Calculations on lead oxide (PbO) [Pmn2$_{1}$] with PBE yield a theoretical minimum direct band gap of 1.803 eV. Experiment gives PbO (P4/nmm) a smallest direct gap of 2.84 eV (300 K, optical absorption).

With HSE03, we obtain for calcium titanium oxide (CaTiO$_{3}$) [R3m] a theoretical minimum direct band gap of 4.211 eV. When CaTiO3 (orthorhombic perovskite, Pnma) is measured, the smallest direct gap is 3.5 eV (Gamma-Gamma, approximate).

With rev-vdW-DF2, we obtain for AlB$_{3}$N$_{2}$As$_{2}$ [P3m1] a cell volume per atom of 11.7 Å^3/atom.

With Stillinger-Weber (force field), we obtain for Zn5SeTe4 [Imm2] a cell volume per atom of 27.2 Å^3/atom.

Calculations on the Ag-Hg-Sn compound Ag$_{3}$Hg$_{3}$Sn$_{2}$ [Pmm2] with PBEsol yield a cell volume per atom of 21.1 Å^3/atom.

Calculations on the Pt-Cd-Zn compound PtCd$_{2}$Zn [P4/mmm] (+2% axial strain in the [001] direction) with LDA yield a cell volume per atom of 16.7 Å^3/atom.

Calculations on 2H-SiC [P6$_{3}$mc] (hexagonal wurtzite as starting point) with LDA yield a theoretical E$_{g}$ of 2.12 eV. When it is measured, the band gap is 3.2 eV (2H).

Calculations on InAl$_{3}$P$_{2}$Sb$_{2}$ [Pm] (keeping the InGa$_{3}$P$_{2}$Sb$_{2}$ lattice) with PBE yield a mean distance to the closest neighbouring atom of 2.511 angstrom and an avg. NN distance at the Al site (4 neighbors) of 2.552 angstrom.